Simulation summary

| crystal | space group | method | result | observed |
|---|---|---|---|---|
| PbCo2(AsO4)2 | #148 | hybrid DFT (HSE06) | calculated direct band gap 3.86 eV; calculated band gap including spin-orbit coupling 3.57 eV | - |
| WMo2Te2Se4 | #156 | hybrid DFT (HSE06) | calculated direct band gap 0.95 eV; calculated band gap including spin-orbit coupling 0.76 eV; calculated SOC-corrected minimum direct gap 0.76 eV | - |
| SrSi2B2O8 | #62 | hybrid DFT (HSE06) | calculated direct band gap 7.46 eV; calculated band gap including spin-orbit coupling 7.46 eV | - |
| Be2(BO3)(OH) | Pbca | DFT (r2SCAN) | calculated direct band gap 6.54 eV | - |
| Eu2H3I | #164 | hybrid DFT (HSE06) | calculated direct band gap 1.76 eV | - |
| Na3In3SnS8 | #166 | hybrid DFT (HSE06) | calculated direct band gap 2.62 eV; calculated band gap including spin-orbit coupling 2.48 eV; calculated SOC-corrected minimum direct gap 2.60 eV | - |
| CsLiOs2O8 | #12 | DFT (r2SCAN) | calculated direct band gap 0.50 eV; calculated band gap including spin-orbit coupling 0.49 eV | - |
| Gd3VO7 | #20 | hybrid DFT (HSE06) | calculated direct band gap 2.97 eV | - |
| Bi2CuPtO6 | #14 | DFT (r2SCAN) | calculated direct band gap 0.60 eV; calculated band gap including spin-orbit coupling 0.54 eV | - |
| Ba2Mn(BO3)2 | #166 | r2SCAN+U | calculated direct band gap 4.17 eV | - |
| BCT-zinc oxide | - | DFT (r2SCAN) | calculated direct band gap 1.21 eV | ZnO (P63mc): band gap = 3.2 eV (bulk) |
| RbGaO2 | #61 | hybrid DFT (HSE06) | calculated direct band gap 4.90 eV; calculated band gap including spin-orbit coupling 4.88 eV | - |
| Rb2MnHf2Se6 | #12 | hybrid DFT (HSE06) | calculated direct band gap 2.07 eV; calculated band gap including spin-orbit coupling 2.05 eV | - |
| copper germanate | #2 | hybrid DFT (HSE06) | calculated direct band gap 3.94 eV | CuGeO3 (dehydrated dioptase type, R-3): band gap = 3.47 eV (powder, 300 K, UV-VIS reflectance) |
| K3Bi2(AsO4)3 | #15 | hybrid DFT (HSE06) | calculated direct band gap 4.95 eV; calculated band gap including spin-orbit coupling 4.25 eV; calculated SOC-corrected minimum direct gap 4.25 eV | - |
| MgSO4·5H2O | P-1 | GW (G₀W₀@r2SCAN) | calculated direct band gap 9.48 eV; QP renormalization factor Z_VBM 0.82; quasiparticle weight at the conduction band minimum 0.88 | - |
| MgV2O4 | I41/a | hybrid DFT (HSE06) | calculated direct band gap 2.97 eV | - |
| Na2CdUSe4 | #10 | hybrid DFT (HSE06) | calculated direct band gap 2.41 eV | - |
| NaNb3Te4O16 | #11 | hybrid DFT (HSE06) | calculated direct band gap 3.22 eV; calculated band gap including spin-orbit coupling 3.19 eV; calculated SOC-corrected minimum direct gap 3.22 eV | - |
| Mg2TaVO6 | #11 | hybrid DFT (HSE06) | calculated direct band gap 2.92 eV; calculated band gap including spin-orbit coupling 2.88 eV | - |
| HgZnS2 | Pmn21 | hybrid DFT (HSE06) | calculated direct band gap 1.49 eV; calculated band gap including spin-orbit coupling 1.49 eV; calculated SOC-corrected minimum direct gap 1.49 eV | - |
| HfFeRuSi | F-43m | hybrid DFT (HSE06) | calculated direct band gap 1.59 eV; calculated band gap including spin-orbit coupling 1.53 eV; calculated SOC-corrected minimum direct gap 1.56 eV | - |
| Sr2Nb2O7 | Cmc21 | GW (G₀W₀@r2SCAN) | calculated direct band gap 4.81 eV; QP renormalization factor Z_VBM 0.75; quasiparticle weight at the conduction band minimum 0.80; calculated band gap including spin-orbit coupling 4.58 eV; calculated SOC-corrected minimum direct gap 4.81 eV | band gap = 3.9 eV (layered perovskite), band gap = 4.0 eV (layered perovskite) |
| RbRhSe2 | #166 | hybrid DFT (HSE06) | calculated direct band gap 1.86 eV; calculated band gap including spin-orbit coupling 1.75 eV | - |